DD-RSH-CAM gives strontium hafnium selenide (space group I4/mcm) a calculated lowest direct bandgap of 1.595 eV.
r2SCAN gives InGa<sub>6</sub>Sb<sub>5</sub>As<sub>2</sub> (space group R3m) (+1.5% biaxial strain in the (0001) plane) a unit-cell edge length a of 4.357 Å, a lattice parameter c of 73.04 Å, a density of 5.360 g/cm³, a mean nearest-neighbor separation of 2.598 Å, a smallest first-neighbour distance of indium of 2.663 Å and a maximum first-shell In–neighbour separation r<sub>max</sub> of 2.834 Å.
As measured, CuWO4 (triclinic cuproscheelite, P-1) has an ordered moment of 0.67 μB (for Cu). LDA+U predicts that monoclinic wolframite-type CuWO4 (space group P2/c) (remark: not the ground state) has a largest on-site spin moment of 0.670 μ_B.
PET-OMat-S (machine-learned potential) gives UCoGa<sub>5</sub> (space group P4/mmm) (+2% uniaxial strain along [001]) a lowest zone-centre optic mode frequency (negative when imaginary) of 99.29 cm-1.
r2SCAN predicts that PbMgSSe (space group R-3m) has an atomic volume of 23.4 Å³/atom.
PBEsol predicts that rock-salt rubidium fluoride (+1% uniaxial strain along [110]) has a strain energy of 0.222 meV atom⁻¹ and an axial stress under uniaxial loading (tensile positive) of 0.291 GPa.
GLLB-SC gives C4Br4S3 (space group P-1) (at 2 GPa) (remark: doubtful) an electron effective mass of 1.39 mₑ.
Measurements on Co0.4Ni0.6 (alloy, Fm-3m) find a Young's modulus of 199.07 GPa (film, electrodeposited). PET-OMat-S (machine-learned potential) predicts that Co<sub>2</sub>Ni<sub>3</sub> (space group I4/mmm) has an arithmetic mean of the Voigt and Reuss shear moduli of 97.03 GPa, an E<sub>VRH</sub> of 249.4 GPa, an elastic tensor component C<sub>11</sub> of 366.0 GPa, an elastic tensor component C<sub>12</sub> of 73.10 GPa, an elastic tensor component C<sub>13</sub> of 147.8 GPa and an elastic tensor component C<sub>33</sub> of 274.5 GPa.
rVV10 gives Cu3ScAl2Se6 (space group C2) a lowest zone-centre optic mode frequency (negative when imaginary) of 43.42 cm-1.
WC predicts that FeNiP (space group P-62m) (on the lattice of FeNiAs) has a DOS near E<sub>F</sub> (about ±0.2 eV) of 0.875 states/eV per atom, a spin polarisation near the Fermi level of -47.32 % and a largest on-site spin moment of 1.661 μ_B.
Measurements on VS (Pnma) find a = 5.854, b = 3.31, c = 5.825 Å (diffraction, on the paper's own axes). Measurements on unstrained VS (phase not stated) find a density of 4.89 g/cm³. r2SCAN gives MnP-type vanadium monosulfide (-1.6% uniaxial strain along [100]) a unit-cell edge length a of 5.754 Å, a lattice parameter b of 3.229 Å, a lattice parameter c of 5.799 Å, a density of 5.116 g/cm³, a mean nearest-neighbor separation of 2.315 Å and a smallest first-neighbour distance of vanadium of 2.315 Å.
WC predicts that Ba6SnO8 (space group Fm-3m) has an electron effective mass of 0.46 mₑ.
AM05 gives Co4N (space group Pm-3m) (+2.25% biaxial strain in the (001) plane, other dimensions held) a total magnetic moment per atom of 1.26 μB/atom.
r2SCAN+D3(BJ) gives C<sub>6</sub>H<sub>10</sub>Br<sub>2</sub>HgN<sub>2</sub>S<sub>4</sub> (space group P-1) (at 1.5 GPa) a calculated bandgap energy of 3.06 eV.
PBEsol gives Na<sub>5</sub>InF<sub>8</sub> (space group I-4) an onset of the high-absorption region (α ≥ 10/μm) of 5.595 eV, a reflectance at 589 nm of 3.729 %, a 589 nm refractive index of 1.479, an extinction coefficient k at 589 nm of 0.000, a 193 nm refractive index of 1.450 and an extinction coefficient k at 193 nm of 0.426.
PBEsol gives Sr<sub>3</sub>ZnO<sub>4</sub> (space group Pm-3m) a bulk modulus B of 101 GPa.